Computed values

* 3R-MoSSe (space group R3m): r²SCAN+D3(BJ) theoretical energy band gap 0.93 eV [experimental value: MoSSe (P3m1): optical gap = 1.68 eV (film, 1 layer, photoluminescence)]
* dilead trioxide (space group P21/c), uniaxial strain ∥ [100]: +2%: r2SCAN lattice constant a 7.753 Å, b lattice parameter 5.643 Å, length of lattice vector c 7.845 Å, ρ_calc 9.733 g cm⁻³, average distance from each atom to its closest neighbor 2.186 Å, minimum first-shell coordination distance d_min of Pb 2.124 Å [experimental value: unstrained Pb2O3 (monoclinic, P21/c): density = 10.05 g/cm³]
* LiZrRuP (space group F-43m): PBEsol elastic constant C44 81.94 GPa, VRH Poisson's ratio 0.330, polycrystalline longitudinal sound velocity 6.027 km s⁻¹, shear sound speed (polycrystalline) 3.037 km s⁻¹, ΘD (elastic) 422.5 K
* RhV (space group P2/m): vdW-DF3-opt1 volume per atom 13.3 Å³ per atom [experimental value: RhV (P4/mmm): volume = 13.58 Å³/atom (diffraction)]
* Ca2PSb2 (space group Immm): optB86b-vdW density of states within about 0.2 eV of the Fermi energy 0.264 states/eV per atom
* Cd2Mg3O5 (space group C2/m): PBEsol volume per atom 10.9 Å³ per atom
* AuCuRb2Se2 (space group C2/m): BEEF-vdW ΔEf -0.78 eV per atom
* Al6AsP5 (space group P3m1): PBEsol me* 0.32 m_e
* NbOsP (space group F-43m): HSE06 theoretical energy band gap 0.88 eV
* CaPtH4 (space group Immm): MS2 (remark: doubtful: it includes the strain energy of another functional's geometry) ΔEf -0.47 eV per atom
* HgMgS3Zn (space group Cm): r2SCAN (remark: without LO-TO splitting) highest Γ-point phonon frequency 353 1/cm
* Ge3Si2 (space group I41/amd): optB88-vdW ΔEf 0.03 eV per atom
* hexagonal GaInO3 (space group P63/mmc), biaxially strained by +1.6% in the (11-20) plane, cell otherwise fixed: PET-OMat-S (machine-learned potential) E(ε) − E(0) 6.845 meV per atom, mean biaxial stress (tension positive) 5.484 GPa
* CaLaNi2Si4 (space group Amm2): optB88-vdW volume per atom 17.8 Å³ per atom
* B2CuZr2 (space group Cmmm): HSE06 theoretical energy band gap 0.00 eV
* Sn2GeSi5 (space group Pmm2): mBEEF hole eff. mass (directional harmonic avg.) 0.169 m_e